[DFT-r2SCAN] In₃Ga₂AsSb₄ [R3m], -0.75% [0001] uniaxial strain (remark: without LO-TO splitting): highest zone-center phonon = 243 cm⁻¹
[DFT-HSE06] Mo3Rh2Cu3 [P-4m2]: calculated band gap = 0.00 eV
[DFT-HSE06] BeGaB [F4̄3m]: longitudinal speed of sound in a polycrystal = 8.085 km/s, transverse speed of sound in a polycrystal = 5.090 km/s, elastic Debye temperature = 767.3 K
[r²SCAN+D3(BJ)-ATM] BaCu₂BP [I4mm]: formation energy = -0.19 eV per atom
[MS0] TiNiSb [P4/nmm]: formation energy = -0.49 eV per atom
[mBEEF] MgZn₄O₅ [R3̄m] (remark: doubtful: it includes the strain energy of another functional's geometry): formation energy = -1.76 eV per atom
[SCAN] Sr₂CaS₃ [P3̄m1]: calculated band gap = 2.85 eV
[DFT-PBEsol] CuAl2-type AgIn₂, under 1 GPa pressure: lowest optical phonon at the zone centre (negative if imaginary) = 52.95 cm⁻¹
[DFT-PBEsol] Sr₂Zn₂In₂Al₃Ga [C2]: formation energy = -0.29 eV per atom
[HSE12] zirconium monogermanide [Cmcm], under biaxial strain of +1.5% in the (001) plane: calculated band gap = 0.00 eV; vs experiment: unstrained ZrGe (Pnma): band gap = 0 eV (metallic, no gap)
[GW (G0W0@r²SCAN)] SrCaCl₄ [Cmmm]: calculated smallest direct gap = 8.675 eV
[DFT-r2SCAN] ZrGaIn₂ [I4/mmm]: density of states within about 0.2 eV of the Fermi level = 0.284 states/eV per atom, mean Fermi velocity = 7.679 10⁵ m/s
[DFT-HSE06] Nb6SnBi [Pm-3]: density of states within about 0.2 eV of the Fermi level = 0.726 states/eV per atom
[HISS] Pt₂Cu [I4/mmm]: calculated band gap = 0.00 eV
[DFT-r2SCAN] La2CdCuSi2 [P-6m2] (remark: doubtful): phonon-limited resistivity at 300 K = 198.8 μΩ cm
[DFT-r2SCAN] Ta8Al [I4/mmm], -0.5% biaxial strain in the (001) plane: strain normal to the (001) plane = 0.660 %
[DFT-PBEsol] Ba2Nb2O7 [C2/m], +1.5% uniaxial strain along [010] (remark: without LO-TO splitting): highest zone-center phonon = 881 cm⁻¹
[DFT (LDA)] Rb2NaAuO [P4/mmm]: calculated smallest direct gap = 0.575 eV
[DFT-r2SCAN] strontium chromate(VI) [I4₁/amd] (remark: without LO-TO splitting): highest zone-center phonon = 953 cm⁻¹; vs experiment: SrCrO4 (P21/c): highest zone-centre phonon = 970 cm⁻¹ (single crystal, Raman spectroscopy)
[DFT-r2SCAN] Rb₃KI₄ [Cmmm]: lattice constant a = 10.37 Å, lattice constant b = 14.65 Å, lattice constant c = 5.179 Å, density = 3.391 g/cm³, mean distance to the nearest neighbour = 3.635 Å, shortest distance from K to its first shell of neighbours = 3.605 Å
[HSE06+BSE] B3 beryllium selenide: refractive index at 589 nm with excitons = 2.644
[HSE06+D3(BJ)] ScAlSb₂S₆ [R3m]: electron effective mass = 0.56 electron masses
[DFT-r2SCAN] TaNiIr2 [I-4m2]: formation energy = -0.44 eV per atom
[DFT (LDA)] Tl₂HSBr [P4mm], constrained to the Tl₂HSI lattice (remark: doubtful): long-wavelength refractive index (mean over directions) = 2.549
[DFT-r2SCAN] NaAlTe₂ [C2]: formation energy = -0.79 eV per atom
[DFT-HSE06] Ca₄SbTe₂Cl [I4/mmm]: volume = 31.4 Å³ per atom
[HSE12s] beta-elemental tin, -3.6% [100] uniaxial strain: density of states within about 0.2 eV of the Fermi level = 0.403 states/eV per atom, mean Fermi velocity = 14.43 10⁵ m/s, uniaxial stress, positive in tension = -1.735 GPa
[DFT-HSE06] RhZnCu₄ [F4̄3m], constrained to the RhAuCu₄ lattice: density of states within about 0.2 eV of the Fermi level = 0.372 states/eV per atom
[rVV10] HfMoSe₂Te₂ [P6̄m2]: density of states within about 0.2 eV of the Fermi level = 0.426 states/eV per atom
[MS2] CaZnSn [P4/nmm] (remark: doubtful: it includes the strain energy of another functional's geometry): formation energy = -0.49 eV per atom
[DFT-PBEsol] Mg₂Pb₂PAs₃ [C2]: volume = 28.3 Å³ per atom
[SevenNet-l3i5 (machine-learned potential)] MgZnO₂ [C2/c]: lowest optical phonon at the zone centre (negative if imaginary) = -107.0 cm⁻¹